When ZnSiN<sub>2</sub> [P3m1] is calculated with HSE06 hybrid DFT, the theoretical electronic band gap is 2.04 eV. When Pd<sub>3</sub>Nb [I4/mmm] (at the lattice parameters of NbNi<sub>3</sub>) is calculated with PBEsol+SOC, the electronic DOS in a window of about ±0.2 eV centered on the Fermi energy is 0.373 states/eV per atom and the mean carrier speed at the Fermi energy is 5.509 10⁵ m/s. As measured, BP (zincblende, F-43m) at ambient pressure has a = 4.538 Å (298 K) and a density of 2.9693 g/cm³. We ran DFT (PBEsol) on zinc-blende BP [F-43m] (external pressure of 2 GPa) and found that its unit-cell parameter a is 4.504 angstrom, its density is 3.038 g/cm^3, its avg. NN distance r<sub>NN</sub> is 1.950 angstrom, its shortest P–neighbor distance in the first coordination shell is 1.950 angstrom, its longest P bond length in the first coordination shell is 1.950 angstrom and its ΔV/V<sub>0</sub> is -1.149 %. We ran r2SCAN meta-GGA on ordered W<sub>0.625</sub>Mo<sub>0.375</sub> [R32] and found that its wavenumber of the lowest-lying optical phonon at the Brillouin zone centre (negative if imaginary) is 107.5 cm^-1. Experiment gives CsO (Immm) a volume of 26.11 Å³/atom (diffraction). When CsO [P63/mmc] is calculated with DFT (PBE), the mean atomic volume is 26.8 A^3/atom. In the lab, unstrained YB2 (P6/mmm) shows a volume of 12.12 Å³/atom (diffraction). We ran DFT (PBEsol) on AlB2-type YB<sub>2</sub> [P6/mmm] (+1.5% (10-10) biaxial strain) and found that its mean atomic volume is 12.1 A^3/atom. We ran r2SCAN meta-GGA on VHfCSi [P4/mmm] (at the lattice parameters of HfZrCSi) and found that its total magnetic moment per atom is 0.26 μ_B/atom. When Zn<sub>2</sub>CdSe<sub>2</sub>Te [P3m1] is calculated with DFT (PBE), the electron effective mass is 0.07 m₀. We ran DFT (PBE) on ordered Ba<sub>0.5</sub>Sr<sub>0.5</sub>Pd<sub>2</sub>As<sub>2</sub> [Cmmm] (remark: doubtful: it includes the strain energy of another functional's geometry) and found that its ΔE<sub>f</sub> is -0.72 eV/atom. When CsCl-type HgLu [Pm-3m] is calculated with PET-OMAD-S (machine-learned potential) (remark: without LO-TO splitting), the highest-frequency Γ mode without LO–TO splitting is 87 cm^-1. When InNb<sub>3</sub> [Pm-3n] is calculated with r2SCAN meta-GGA, the electronic DOS in a window of about ±0.2 eV centered on the Fermi energy is 1.372 states/eV per atom. When 4H-Ag [P6<sub>3</sub>/mmc] is calculated with DFT-LDA, the electronic DOS in a window of about ±0.2 eV centered on the Fermi energy is 0.264 states/eV per atom and the mean carrier speed at the Fermi energy is 13.86 10⁵ m/s. Experimentally, ZnTe (F-43m) at ambient pressure has an electron mass of 0.116 m_e (magneto-optical). When wurtzite ZnTe [P6<sub>3</sub>mc] (external pressure of 3 GPa) is calculated with DFT-LDA, the electron effective mass is 0.09 m₀. Experimentally, NiYSb (F-43m) at ambient pressure has a volume of 20.96 Å³/atom (diffraction). When half-Heusler NiYSb (external pressure of 1 GPa) is calculated with DFT (PBEsol), the mean atomic volume is 20.4 A^3/atom. When Cu<sub>3</sub>Ni [Pm-3m] (at the lattice parameters of PtCu<sub>3</sub>) is calculated with DFT (PBEsol), the avg. NN distance r<sub>NN</sub> is 2.588 angstrom and the mean Ni-site bond distance (CN = 12) is 2.588 angstrom. Experimentally, Ti (P63/mmc) has a volume of 17.64 Å³/atom (diffraction). When alpha-Ti [P6<sub>3</sub>/mmc] is calculated with optB88-vdW, the mean atomic volume is 17.0 A^3/atom. When α-GeTe [R3m] is calculated with rSCAN, the theoretical E<sub>g</sub> (direct) is 0.881 eV. We ran DFT (PBEsol) on ordered Hf<sub>0.5</sub>Zr<sub>1.5</sub>AlC [P3m1] and found that its ΔE<sub>f</sub> is -0.72 eV/atom. We ran r2SCAN meta-GGA on VWC<sub>2</sub> [P-4m2] and found that its ΔE<sub>f</sub> is 0.16 eV/atom. We ran r2SCAN meta-GGA on NaIn [Fd-3m] (-1.2% biaxial strain in the (001) plane) and found that its electronic DOS in a window of about ±0.2 eV centered on the Fermi energy is 0.153 states/eV per atom, its mean carrier speed at the Fermi energy is 7.047 10⁵ m/s, its energy difference ΔE with respect to the unstrained lattice is 0.924 meV per atom and its average in-plane stress (tensile positive) is -0.510 GPa. When unstrained Li (Im-3m) is measured, the volume is 21.61 Å³/atom (293 K, diffraction). We ran r2SCAN meta-GGA on body-centered cubic Li (-4.5% (001) biaxial strain) and found that its mean atomic volume is 21.1 A^3/atom. We ran PET-OMAD-S (machine-learned potential) on Rb<sub>4</sub>I<sub>3</sub>F [Pm-3m] (remark: doubtful: the cell and its end members may not have kept one structure) and found that its alloy formation enthalpy from the Fm-3m parent compounds RbI and RbF is 137.9 meV per atom. When Ga<sub>2</sub>AlN<sub>2</sub>P [I-4m2] is calculated with r2SCAN meta-GGA, the ΔE<sub>f</sub> is -0.73 eV/atom. As measured, PbTe (Fm-3m) has a volume of 33.61 Å³/atom (298 K, diffraction). We ran optB88-vdW on B1 PbTe and found that its mean atomic volume is 35.8 A^3/atom. When AlNb<sub>2</sub>C MAX phase [P6<sub>3</sub>/mmc] is calculated with DFT (PBEsol), the electronic DOS in a window of about ±0.2 eV centered on the Fermi energy is 0.394 states/eV per atom. When ordered Mg<sub>0.5</sub>Zn<sub>0.5</sub>O [R-3m] is calculated with DFT (PBEsol), the mean atomic volume is 9.5 A^3/atom. We ran DFT (PBE) on MgZnTe2 [P63mc] and found that its electron effective mass is 0.11 m₀. We ran DFT (PBEsol) on MgPd [Pm-3m] (on the lattice of MgAu) and found that its bulk modulus B is 61 GPa. When TiSiO<sub>4</sub> [Cmmm] is calculated with DFT (PBE) (remark: doubtful), the one-third of the trace of the high-frequency dielectric tensor is 5.824 and the mean long-wavelength refractive index is 2.413. We ran DFT (PBEsol) on Mo3Ru2Al [P4/mmm] and found that its mean atomic volume is 14.5 A^3/atom. We ran DFT (PBE) on ZnCa<sub>2</sub>N<sub>2</sub> [I4/mmm] (+1.6% (001) biaxial strain) and found that its electron effective mass is 1.31 m₀. We ran PBE+SOC on CoRuAl2 [P4/mmm] (1 + 1 superlattice) and found that its theoretical electronic band gap is 0.00 eV.